[PBEsol] Ga2AlPAs2 (P3m1), under biaxial strain of -0.75% in the (0001) plane: min. optical phonon freq. at Γ (imag. as negative) = 55.38 cm-1, mean κ_lat (T = 300 K) = 31.31 W/(m K), lattice thermal conductivity perpendicular to the c axis at room temperature = 34.01 W/(m K), c-axis phonon thermal conductivity κph at room temperature = 25.91 W/(m K), direction-averaged lattice contribution to the thermal conductivity at room temperature with every element isotopically pure = 31.77 W/(m K)
[r²SCAN] TaNiGa (F-43m), +2% biaxial strain in the (001) plane, other dimensions held: calculated Eg = 0.5 eV
[r²SCAN+D3(BJ)-ATM] CaSnO3 (R-3), uniaxially strained by -2% along [11-20]: V/N = 13 A^3/atom; vs experimental value: unstrained CaSnO3 (R-3): volume 13.29 Å³/atom (diffraction)
[PET-OMAD-S (machine-learned potential)] Ti3InZn2 (P4/mmm): polycrystalline shear modulus in the Voigt-Reuss-Hill approximation = 50.47 GPa, VRH-averaged elastic modulus E = 131.5 GPa, elastic modulus C11 = 154.2 GPa, elastic modulus C12 = 82.72 GPa, elastic modulus C13 = 95.63 GPa, elastic modulus C33 = 145.7 GPa
[PET-MAD-S 1.6 (machine-learned potential)] RuAuZn2 (Fm-3m): V/N = 14 A^3/atom
[TASK] ZnWO4 (P2/c): calculated Eg = 3.7 eV
[GFN1-xTB (tight binding)] ordered In0.25Ga0.75P (P3m1), under biaxial strain of -1.2% in the (10-10) plane: strain energy Es = 3.056 meV/atom, ⟨σ∥⟩ (tension positive) = -1.784 GPa
[r²SCAN+rVV10] ordered Sn0.2Ge0.4Si0.4 (R3m): V/N = 24 A^3/atom